Simulation summary

tetragonal Mg$_{2}$Sr in I4/mmm was studied in PET-OMAD-S (machine-learned potential), where its cell volume per atom equals 30.8 Å³/atom. As measured, Mg2Sr (P63/mmc) has a volume of 31.40 Å³/atom (diffraction).